{"formula": "B2 PtTi", "xc": "DFT-PBE", "volume per atom [Å3/atom]": 16.0, "lab value": "volume 16.26 Å³/atom (diffraction)"}
{"formula": "CdMgCl₄", "sg": "#12", "xc": "PET-OMAD-S+D3(BJ) (machine-learned potential)", "polycrystalline shear modulus in the Voigt-Reuss-Hill approximation [GPa]": 13.38, "Hill-averaged Young's modulus [GPa]": 34.12}